DFT results

| Compound | Symmetry | Case | Theory | Remark | Result | lab value |
|---|---|---|---|---|---|---|
| ordered InGa0.5Al0.5O3 | P-6m2, No. 187 | at 2 GPa | DFT-LDA | - | lowest zone-centre optic mode frequency (negative when imaginary) 89.92 cm-1 | - |
| RuCoNi2Al5 | Pmm2, No. 25 | at 4 GPa | DFT (PBE) | doubtful | total magnetic moment per atom 0.22 μB/atom | - |
| RbCdBr3 | Pm-3m | - | DFT (PBEsol) | without LO-TO splitting | top zone-centre optical mode 163 cm-1 | - |
| AuInGa4Se8 | F-43m | - | DFT (PBEsol) | - | formation enthalpy -0.40 eV atom⁻¹ | - |
| ScH2F | P4/mmm, No. 123 | - | WC | - | hole conductivity effective mass (directional harmonic mean) 0.643 mₑ | - |
| Cs2LiBiCl6 | P4/mmm, No. 123 | - | DFT-LDA | - | me* 0.20 mₑ | - |
| wurtzite HgTe | - | - | DFT (PBEsol) | - | cell volume per atom 34.6 Å³/atom | HgTe (F-43m): volume 33.85 Å³/atom (diffraction) |
| Li8PbO6 | R-3, No. 148 | - | DFT (r2SCAN) | - | calculated electronic band gap 3.02 eV | - |
| ordered Ge0.875Sn0.125S0.5Se0.5 | Cmmm, No. 65 | - | MACE-MPA-0 (machine-learned potential) | without LO-TO splitting | top zone-centre optical mode 210 cm-1 | - |
| CaMgCo2Al8 | Cmmm, No. 65 | - | DFT (PBEsol) | doubtful: it includes the strain energy of another functional's geometry | formation enthalpy -0.30 eV atom⁻¹ | - |
| WC-type NbN | - | +0.75% biaxial strain in the (11-20) plane | SevenNet-l3i5 (machine-learned potential) | - | cell volume per atom 11.2 Å³/atom | unstrained NbN (P-6m2): volume 10.44 Å³/atom (diffraction) |
| In2AlAs3 | P3m1, No. 156 | - | hybrid DFT (HSE06) | - | calculated Eg (direct) 0.621 eV | - |